First-principles data

We ran r²SCAN on the Fe-Pd-Pt compound FePdPt2 [P4/mmm, tetragonal] (-0.75% strain applied along the [110] axis) and found that its frequency of the lowest Γ-point optical mode (negative values denote imaginary frequencies) is 102.0 cm-1.
We ran DFT-LDA on BaLaAu2Sn2 [P-3m1] and found that its density of states N(E) averaged over approximately E_F ± 0.2 eV is 0.607 states/eV per atom.
When Th3P4-type trizirconium tetranitride (-0.5% biaxial strain parallel to (110)) is calculated with HSE, the average volume per atom is 11 Å³ per atom. In experiments on unstrained Zr3N4 (I-43d), the volume is 10.94 Å³/atom (diffraction).
We ran MACE-MPA-0 (machine-learned potential) on the Ca-Y-Pd-Au compound CaYPd6Au4 [Immm, orthorhombic] and found that its average volume per atom is 19 Å³ per atom.